DFT results

hexagonal BaAu2 in No. 191, -0.5% biaxial strain in the (10-10) plane
functional: MACE-MPA-0 (machine-learned potential)
mean atomic volume: 29.4 Å³ per atom
lab value: unstrained BaAu2 (P6/mmm): volume = 27.44 Å³/atom (diffraction)

hexagonal RuIr in No. 187
functional: vdW-DF-cx
mean atomic volume: 13.8 Å³ per atom

NaInS2 in R-3m
functional: DFT-PBEsol
mean atomic volume: 20.7 Å³ per atom
lab value: volume = 20.76 Å³/atom (diffraction)

tetragonal Ga2AlN3 in No. 119
functional: optB86b-vdW
mean atomic volume: 11.2 Å³ per atom

β-CoAl, +2.25% biaxial strain in the (111) plane
functional: DFT-PBEsol
mean atomic volume: 11.6 Å³ per atom

rhombohedral B2PSb in No. 160
functional: DFT-PBEsol
mean atomic volume: 14.6 Å³ per atom

half-Heusler MgPtSb in F-43m
functional: DFT-PBEsol
mean atomic volume: 20.6 Å³ per atom

rock-salt BaTe, +0.75% uniaxial strain along [110]
functional: rSCAN
mean atomic volume: 44.4 Å³ per atom
lab value: unstrained BaTe (Fm-3m): volume = 42.62 Å³/atom (diffraction)

rhombohedral NaScS2 in No. 166
functional: DFT (LDA)
mean atomic volume: 18.9 Å³ per atom

antifluorite Mg2Ge, at 1.5 GPa
functional: DFT (LDA)
mean atomic volume: 20.7 Å³ per atom

tetragonal CdHg2S3 in No. 119
functional: DFT-PBEsol
mean atomic volume: 25.3 Å³ per atom

cubic Ag3Au in No. 225
functional: PET-OMAD-S (machine-learned potential)
mean atomic volume: 16.8 Å³ per atom

orthorhombic CdSe in No. 36
functional: PET-OMAD-S (machine-learned potential)
mean atomic volume: 28.2 Å³ per atom
lab value: CdSe (P63mc): volume = 28.05 Å³/atom (diffraction)

rhombohedral LiO3Br in No. 160
functional: DFT-r2SCAN
mean atomic volume: 16.1 Å³ per atom

zinc-blende GaAs in F-43m, at 1 GPa
functional: DFT-r2SCAN
mean atomic volume: 22.6 Å³ per atom
lab value: GaAs (F-43m) at ambient pressure: volume = 22.59 Å³/atom (diffraction)

zinc-blende BeSe, -1.5% biaxial strain in the (001) plane
functional: PET-MAD-S 1.6 (machine-learned potential)
mean atomic volume: 16.9 Å³ per atom

KLaS2 in R-3m, at 4.5 GPa
functional: DFT-PBEsol
mean atomic volume: 25.7 Å³ per atom
lab value: KLaS2 (R-3m) at ambient pressure: volume = 28.79 Å³/atom (300 K, diffraction)

trigonal Sc2InN3 in No. 164
functional: DFT-PBEsol
mean atomic volume: 11.6 Å³ per atom

BeTe in F-43m
functional: DFT-PBE
mean atomic volume: 22.7 Å³ per atom

tetragonal CaRu2Ge2 in No. 139
functional: TPSS
mean atomic volume: 18.2 Å³ per atom

rock-salt YAs in No. 225, -1.5% biaxial strain in the (001) plane
functional: PET-OMat-S (machine-learned potential)
mean atomic volume: 24.1 Å³ per atom
lab value: unstrained YAs (Fm-3m): volume = 24.21 Å³/atom (diffraction)

cubic ZnTe
functional: SevenNet-l3i5+D3(BJ) (machine-learned potential)
mean atomic volume: 28.3 Å³ per atom
lab value: volume = 28.22 Å³/atom (diffraction)

trigonal ordered Mg0.5Cd0.5Te in No. 156
functional: PET-OMAD-S (machine-learned potential)
mean atomic volume: 33.8 Å³ per atom

PbTiSe3 in P4mm
functional: PET-OMAD-S (machine-learned potential)
mean atomic volume: 26.2 Å³ per atom